orthorhombic Hf<sub>3</sub>NiPt<sub>2</sub> in Cmcm | r²SCAN | formation energy: -0.96 eV per atom
ZnCl2 in I-42d | HSE | calculated least direct gap: 5.70 eV | density: 2.61 g/cm³ | energy above competing phases: -819 meV/atom [measured: density = 2.91 g/cm³ (α)]
rhombohedral CsBe<sub>2</sub>ScAl<sub>6</sub>V<sub>2</sub>O<sub>18</sub> in R-3m | r²SCAN | calculated band gap: 3.21 eV
orthorhombic CaLu<sub>2</sub>O<sub>4</sub> in Pnma | an estimate of Ce³⁺'s light (PBEsol ΔSCF and a learned potential's force constants) | estimated Stokes shift of Ce³⁺: 0.45 eV | estimated width of each of Ce³⁺'s two emission bands at 300 K: 266 meV
defect pyrochlore AgSbO<sub>3</sub> | HSE | calculated band gap: 2.07 eV [measured: band gap = 2.3 eV (powder, spectroscopic ellipsometry)]
trigonal Ti<sub>15</sub>VSi<sub>8</sub> in P-3m1 | r²SCAN | largest atomic moment: 0.78 μB | magnetisation: 0.02 T | size of the spin polarisation at Fermi level: 3 % | lead of parallel spins over the best other order: 9 meV per magnetic atom
Rb2SiTe3 in C2/m | r2SCAN+rVV10 | volume: 40.2 Å³ per atom
tetragonal Ti<sub>2</sub>NbRh<sub>2</sub>Au<sub>2</sub> in I4/mmm | r²SCAN (remark: the magnetic order is undecided) | largest atomic moment: 0.42 μB | magnetisation: 0.00 T | size of the spin polarisation at Fermi level: 0.00 % | lead of parallel spins over the best other order: -1 meV per magnetic atom